We ran HSE12 on orthorhombic VWRhPd [Pmmm] and found that its lowest optical phonon frequency at Γ (imaginary shown as negative) is 128.5 1/cm. When orthorhombic Lu₂Mn₃NiGe₄ [C222] is calculated with HSE06 (remark: doubtful), the cell volume per atom is 17.8 A^3/atom. We ran PBEsol on cubic Gd₃GaC [Pm3̄m] and found that its net magnetic moment μ is 4.24 μ_B/atom. We ran r2SCAN on chalcopyrite silver gallium selenide and found that its cell volume per atom is 24.9 A^3/atom. In experiments on it, the volume is 24.26 Å³/atom (diffraction). When tetragonal AgCuCdSnSe₄ [I4̄] is calculated with PBEsol, the Voigt–Reuss–Hill shear modulus is 17.29 GPa, the polycrystalline Young's modulus (Hill) is 47.18 GPa, the C11 is 72.57 GPa, the C12 is 52.63 GPa, the C13 is 50.86 GPa and the C33 is 69.34 GPa. We ran LDA (VWN) on Ca2AuCu [Fm-3m] and found that its electronic DOS in a window of about ±0.2 eV centered on the Fermi energy is 0.736 states/eV per atom and its Fermi velocity averaged over the Fermi surface is 6.036 10⁵ m/s. When rhombohedral Nb₂AuC [R3̄m] (+1.5% equibiaxial strain in (101̄0), other strain components zero) is calculated with HSE06, the electronic DOS in a window of about ±0.2 eV centered on the Fermi energy is 0.404 states/eV per atom, the Fermi velocity averaged over the Fermi surface is 5.837 10⁵ m/s, the strain energy is 9.785 meV per atom and the mean biaxial stress (tension positive) is 6.722 GPa. When monoclinic Ca₃Mg₃Ag₅Au [Cm] is calculated with PBEsol, the polycrystalline P-wave velocity is 3.122 km/s, the transverse acoustic velocity vT in polycrystalline form is 1.740 km/s and the Debye temperature from elastic wave velocities is 206.2 K. We ran PBEsol+DMFT on C49 titanium disilicide and found that its largest persistent d-electron local moment in the paramagnet is 0.087 Bohr magnetons, its largest instantaneous d-electron local moment is 1.633 Bohr magnetons and its quasiparticle mass enhancement factor m*/mb is 1.101. When tetragonal WPtCd [P4/nmm] (biaxially strained by +3% in the (001) plane) is calculated with HSE06 (remark: without LO-TO splitting), the highest Γ-point phonon frequency is 210 1/cm. When NiAs-type barium oxide [P6₃/mmc] is calculated with LDA, the calculated energy band gap is 2.41 eV. In experiments on BaO (Fm-3m), the band gap is 3.95 eV. When cubic ScAuGe [F4̄3m] (uniaxial strain ∥ [111]: -1.6%) is calculated with PET-OMAD-S (machine-learned potential), the strain energy is 2.409 meV per atom and the σ (uniaxial, tension positive) is -2.415 GPa.